compound  space group  method  volume [Å³/atom]  measured
Sr2ZrTiO6  Fm-3m, cubic  WC  12.9  -
TiMoSi2  P21/m, monoclinic  DFT (LDA)  14.0  -
ZrSi2N4  P21/m, monoclinic  PET-OMAD-S (machine-learned potential)  12.4  -
BaPbTi2O6  I4mm, tetragonal  DFT (PBEsol)  12.7  -
RbKH2  R-3m  DFT (PBE)  25.1  -
geikielite (magnesium titanate)  -  r²SCAN+rVV10  10.2  volume = 10.26 Å³/atom (diffraction)
rock-salt aluminum arsenide  Fm-3m, cubic  DFT (PBE)  18.7  AlAs (F-43m): volume = 22.67 Å³/atom (diffraction)
AlIn3  Pm-3m, cubic  DFT (r2SCAN)  24.0  -